[LDA] Hf₃ZrO₈ (space group P-42m), -3% uniaxial strain along [001]: average electron effective mass = 0.78 m₀
[vdW-DF-C09] Rb₂Se₃ (space group Cmc2₁): computed band gap = 0.56 eV
[GFN1-xTB (tight binding)] alpha-Si3N4 (space group P31c), -1% biaxial strain in the (0001) plane: volume = 11.3 Å³ per atom [experiment: unstrained Si3N4 (P31c): volume = 10.49 Å³/atom (diffraction)]
[PBEsol] L21 TiFe₂Sn, +1% biaxial strain in the (001) plane: average Fermi velocity = 1.808 10⁵ m/s, E(ε) − E(0) = 2.781 meV/atom, mean biaxial stress (tension positive) = 3.839 GPa
[PW91] Ba₂BiNbO₆ (space group P4/mmm): volume = 16.4 Å³ per atom
[PBEsol] PbSb₂Te₄ (space group I-4m2): volume = 33.5 Å³ per atom
[PBE] Ti₂SiGe (space group C2/m), -3.6% biaxial strain in the (010) plane: volume = 14.9 Å³ per atom
[optB88-vdW] NbNiSi4 (space group F222): average DOS within approximately ±0.2 eV of the Fermi level = 0.741 states/eV per atom
[RPBE] Bi₂BrICl₄, nanosheet, +1.5% biaxial strain in its plane (remark: doubtful): ionization potential (IP) = 7.34 eV
[PW91] fcc iridium (space group Fm-3m): volume = 14.6 Å³ per atom [experiment: volume = 14.15 Å³/atom (diffraction)]
[HSE06] Ba2BiTaO6 (space group C2/m): computed smallest direct gap = 3.572 eV [experiment: Ba2BiTaO6 (R-3): band gap = 3.2 eV (film, 40 nm, optical absorption)]
[PET-OMat-S (machine-learned potential)] palladium diantimonide (PdSb₂) (space group C2/c): bulk modulus K = 41 GPa
[PBE] SrAl₂HfO₆ (space group Imm2), +3% biaxial strain in the (100) plane, other dimensions held: E(ε) − E(0) = 22.57 meV/atom, mean biaxial stress (tension positive) = 10.89 GPa
[PBE+D3(BJ)] SbTaCl₈ (space group Cmmm), at 1 GPa: average electron effective mass = 0.55 m₀
[PBEsol] MnCoPd₂ (space group Pmmm): volume = 13.2 Å³ per atom
[PBEsol] Mn₃Ir (space group P6₃/mmc): average DOS within approximately ±0.2 eV of the Fermi level = 1.100 states/eV per atom
[PET-OMat-S (machine-learned potential)] W₄Se₃Te₅ (space group P3m1) (remark: doubtful: it includes the strain energy of another functional's geometry): heat of formation = -0.22 eV per atom
[PBE] InGaAsSb (space group Pmm2), at 3 GPa: volume = 28.1 Å³ per atom
[PBE] chalcopyrite LiGaTe2 (space group I-42d): cell parameter a = 6.408 angstrom, c = 11.99 angstrom, theoretical density = 4.476 g cm⁻³, average nearest-neighbor distance = 2.689 angstrom [experiment: a = 6.338, c = 11.701 Å (chalcopyrite, 300 K, powder XRD)]
[PBE] Ba₂ZrSnO₆ (space group Fm-3m): cell parameter a = 8.406 angstrom, theoretical density = 6.492 g cm⁻³, average nearest-neighbor distance = 2.273 angstrom, minimum first-shell coordination distance d_min of Ba = 2.972 angstrom, longest Ba–neighbour distance in the first coordination sphere = 2.972 angstrom
[HSE06] ScTaCl₈ (space group P2), +2% biaxial strain in the (001) plane, other dimensions held: computed smallest direct gap = 3.242 eV
[WC] InScO₃ (space group P6₃/mmc), -0.5% biaxial strain in the (0001) plane: computed band gap = 2.36 eV
[PBEsol] Cu₂CoSiS₄ (space group I-42m) (remark: not the ground state): average DOS within approximately ±0.2 eV of the Fermi level = 0.395 states/eV per atom, spin polarization around the Fermi energy = -76.16 %, largest atomic spin magnetic moment = 2.056 Bohr magnetons
[PBEsol] Cu₂Cd₃Sn₃O₈ (space group C2): heat of formation = -0.99 eV per atom